PBE gives the (001) surface plane of rutile germanium(IV) oxide (P4₂/mnm) (4.4 Å film) an ionisation energy of 6.9 eV. PBEsol predicts that Al substituting for Zn (site 3 of 3) in CdZnTe2 (P3m1) (1 in 9) (remark: doubtful) has a total magnetic moment per cell of 0.092 Bohr magnetons and a max. atomic spin moment m_s of 0.033 Bohr magnetons. LDA gives Nᵢ⁰ in Y₃Pd₄ (R3̄) (28-atom cell) an electronic density of states near the Fermi level (within about 0.4 eV) of 0.477 states/eV per atom. PW91 predicts that diamond-cubic Ge (Fd-3m) has an atomic volume of 24 Å^3/atom. In experiments on it, the volume is 22.64 Å³/atom (298 K, diffraction). r2SCAN gives the (111) surface plane of L12 HfRh₃ (9.0 Å film) an electronic density of states near the Fermi level (within about 0.2 eV) of 0.933 states/eV per atom. PBE gives the (010) surface plane of ordered Hf₀.₅Zr₀.₅Si (Pmc2₁) (10.5 Å film) an electronic density of states near the Fermi level (within about 0.2 eV) of 0.622 states/eV per atom. PBEsol gives the (001) surface plane of ordered Ge₀.₅Si₀.₅O₂ (P4̄2₁m) (5.6 Å film) a calculated band-gap energy of 2.8 eV. HSE03 predicts that a two-dimensional crystal of SnGeS₂Se₂ (P2/m) (1 layer) has a calculated band-gap energy of 0.7 eV. PBE gives the (100) surface plane of In₃Al₂As₂Sb₃ (Imm2) (8.9 Å film) a CBM depth below vacuum of 4.0 eV. PBE predicts that the (112̄0) surface plane of copper gallium ditelluride (CuGaTe₂) (R3̄m) (6.0 Å film) has a work function of 4.7 eV. LDA predicts that Bi_{Sn} in a sheet of TiSnS₂Se₂ (25% Bi) has an electronic density of states near the Fermi level (within about 0.4 eV) of 0.272 states/eV per atom. PBEsol gives Bi_{Ti} (site 1 of 3) in NbTi₃O₈ (Pmm2) (1 in 6) an energy of substitution of 4.9 eV.